## TaPt2 [Immm]
r²SCAN+SOC results
volume: 15.8 Å³ per atom
experiment: TaPt2 (Cmcm): volume 15.90 Å³/atom (diffraction)

## Ba4N2HI [R-3m]
DFT (r2SCAN) results
remark: without LO-TO splitting
highest zone-center phonon frequency: 714 cm⁻¹

## PbGe4SSe4 [R3m]
DFT (r2SCAN) results
hole mass (harmonic mean over directions): 0.284 m_e
shear modulus (Hill average): 21.23 GPa
Young's modulus (Hill average): 52.72 GPa
elastic constant C11: 92.90 GPa
elastic constant C12: 25.43 GPa

## Zr2InN [R-3m], on the lattice of Ti2InN
HSE03 results
calculated band gap: 0.00 eV

## HfFe4Pd [F-43m]
WC results
net magnetic moment: 1.37 μB per atom

## Pd7Ni [Fm-3m]
HISS results
remark: without LO-TO splitting
highest zone-center phonon frequency: 243 cm⁻¹

## Cs2AuBr [R-3m]
DFT (r2SCAN) results
calculated band gap: 3.28 eV

## HfTi3Ge2C6 [P3m1]
DFT (r2SCAN) results
remark: doubtful
lattice thermal conductivity along the c axis at 300 K: 9.908 W/(m K)